Simulation summary

4Hb-TaS$_2$, ultrathin sheet, 2 monolayers
functional: r2SCAN+D3(BJ)
remark: doubtful
work function: 6.1 eV
experimental value: TaS2 (P-3m1): work function 5.2 eV